Simulation summary

crystal  symmetry  system  functional  remark  result  experiment
Mg2CdZnO4 (magnesium cadmium zinc oxide)  P4/mmm  -  SevenNet-l3i5 (machine-learned potential)  without LO-TO splitting  highest Γ-point phonon frequency 533 cm-1  -
In3P2As  P3m1  -  PBEsol  -  E_f -0.19 eV/atom  -
HgGeCl6  -  two-dimensional structure  PBEsol  -  calculated smallest direct gap 2.512 eV  -
TmPdCoGe2 (thulium palladium cobalt germanide)  P4/nmm  -  PBE  -  E_f -0.64 eV/atom  -
Cs2MoNaF6 (cesium molybdenum sodium fluoride)  Fm-3m  -  PET-OMat-S (machine-learned potential)  without LO-TO splitting  highest Γ-point phonon frequency 472 cm-1  -
HfS2 (hafnium sulfide)  -  two-dimensional structure  PBE  -  average electron effective mass 0.44 m0  -
CuAu-ordered AlGaAs2  P-4m2  +1.5% biaxial strain in the (110) plane  LDA  -  calculated electronic band gap 0.45 eV  -
CuAu-ordered Ga2SbAs  P-4m2  -  HSE06  -  calculated electronic band gap 0.39 eV  GaAs0.5Sb0.5 (alloy, F-43m): band gap 0.81 eV
InGa3As4  P-43m  -2.4% biaxial strain in the (001) plane  PBEsol  -  ⟨σ_∥⟩ (tension positive) -2.659 GPa  -
NiCl2 (nickel chloride)  -  two-dimensional structure, +2.4% in-plane biaxial strain  HSE06  -  total magnetic moment per atom 0.67 μB per atom  -
CaLa2S4 (calcium lanthanum sulfide)  I-42d  biaxially strained by +2% in the (001) plane  HSE06@PBE  -  calculated smallest direct gap 3.335 eV  unstrained CaLa2S4 (Th3P4 type, I-43d): band gap 2.7 eV (powder)
Ga4P3As  Amm2  -  PBE  -  atomic volume 21.5 A^3/atom  -
Si5C4Ge  P3m1  -  MACE-MPA-0 (machine-learned potential)  -  wavenumber of the lowest-lying optical phonon at the Brillouin zone centre (negative if imaginary) 50.03 cm-1  -
ReWS2Se2  P3m1  at p = 1.5 GPa  LDA  -  DOS near E_F (about ±0.2 eV) 0.441 states/eV per atom  -
Ti2CSe2  I4/mmm  at p = 6 GPa  r2SCAN+rVV10  doubtful  DOS near E_F (about ±0.2 eV) 0.302 states/eV per atom  -
Sr2ZrSnO6  P4/m  -  AM05  -  m_h* (harmonic average over directions) 1.138 m0  -
Zn6SnO8 (zinc tin oxide)  Fm-3m  -  SevenNet-l3i5 (machine-learned potential)  -  longitudinal acoustic velocity (polycrystalline average) 5.681 km/s; polycrystalline shear wave velocity 2.783 km/s; Debye temperature (elastic) 416.1 K  -
FeCo3  Pm-3m  -  WC  doubtful  mean magnitude of the group velocity on the Fermi surface 3.035 10⁵ m/s  -
Pb4SnTe5 (lead tin telluride)  I4/mmm  -  revTPSS  -  E_f -0.38 eV/atom  -
MnFe2CoNi8 intermetallic  Pmm2  biaxially strained by +0.8% in the (010) plane  PBE  -  atomic volume 11.3 A^3/atom  -
alpha-quartz SiO2  -  -  PET-OMAD-S (machine-learned potential)  -  atomic volume 12.9 A^3/atom  volume 12.56 Å³/atom (diffraction)
Ru2PtNi  Pmmm  -  LDA  -  calculated electronic band gap 0.00 eV  -
SnGeO4  Cmmm  -  PBEsol  without LO-TO splitting  highest Γ-point phonon frequency 773 cm-1  -
In3Ga2AlSb6  C222  -  PBEsol  -  theoretical density 5.433 g/cm³; average nearest-neighbor distance 2.707 angstrom; a-axis lattice constant 6.318 angstrom; b 18.92 angstrom; unit-cell edge length c 6.349 angstrom; mean Sb-site bond distance (CN = 4) 2.740 angstrom  -
ScAlN2 (scandium aluminum nitride)  R3m  -  PBEsol  -  atomic volume 12.4 A^3/atom  -
VGeSi  Fdd2  +0.75% uniaxial strain parallel to [100]  r2SCAN  -  a-axis lattice constant 4.674 angstrom; b 8.464 angstrom; unit-cell edge length c 8.222 angstrom; theoretical density 6.193 g/cm³; average nearest-neighbor distance 2.501 angstrom; minimum distance from Ge to its nearest neighbors 2.492 angstrom  -
WMoS4 (tungsten molybdenum sulfide)  P-6m2  +1.5% (0001) biaxial strain, out-of-plane dimension fixed  GFN1-xTB (tight binding)  doubtful: it relaxed to a cell whose proportions differ from the given one's by over 8%  m_h* (harmonic average over directions) 0.700 m0; E_strain 5.140 meV atom⁻¹; ⟨σ_∥⟩ (tension positive) 3.087 GPa  -
HfW2MoSi4  Pmmm  at 10 GPa  PW91  -  DOS near E_F (about ±0.2 eV) 0.527 states/eV per atom  -
GeSn2  P-3m1  at p = 4.5 GPa  GFN1-xTB (tight binding)  -  atomic volume 28.3 A^3/atom  -
Cd2HfGeO6  R3  -  PBE  -  m_h* (harmonic average over directions) 1.275 m0  -
In2AlPSb2  Cm  +1.6% (001) biaxial strain, out-of-plane dimension fixed  PBE  -  E_strain 5.094 meV atom⁻¹; ⟨σ_∥⟩ (tension positive) 1.629 GPa  -
marcasite-type RuAs2  Pnnm  -  PBE+SOC  doubtful  m_h* (harmonic average over directions) 0.290 m0  -